## Mo4InB2P [P-6m2]
HSE06 results
volume: 13.7 Å³ per atom

## Ga₂Au₂YSr [P3̄m1, #164]
HSE06 results
density of states within about 0.2 eV of the Fermi level: 0.410 states/eV per atom

## GaSc₃ [I4/mmm, #139]
PBEsol results
remark: doubtful: the cell is unstable against strain in DFT
elastic constant C11: 52.72 GPa
elastic constant C12: 109.0 GPa
elastic constant C13: 47.77 GPa
elastic constant C33: 94.34 GPa
elastic constant C44: 39.79 GPa

## CdCu₂GeS₄ [I4̄2m, #121]
LDA results
remark: without LO-TO splitting
highest zone-center phonon: 375 cm⁻¹
observed: CdCu2GeS4 (Pmn21): highest zone-centre phonon = 388 cm⁻¹ (powder, 295 K, micro-Raman)